DFT results

Within DFT-r2SCAN, Rb4Pd3Ni3S8 (C2) (+2% biaxial strain in the (001) plane) is found to have an E(ε) − E(0) of 2.264 meV per atom and a mean in-plane stress (negative in compression) of 0.742 GPa.

Within DFT (LDA), B2 NiMn (Pm-3m, cubic) (biaxial ε∥ = +2%, (001) plane) (remark: doubtful) is found to have an E(ε) − E(0) of 3.812 meV per atom.

monoclinic Li3CrP2O8 (C2/m, monoclinic) was studied in PBE+U, where its highest spin moment of any atom equals 2.940 μB.

Within DFT (LDA), rock-salt zirconium nitride (Fm-3m, cubic) is found to have an average volume per atom of 11.6 Å³/atom. Experiment gives it a volume of 11.99 Å³/atom (diffraction).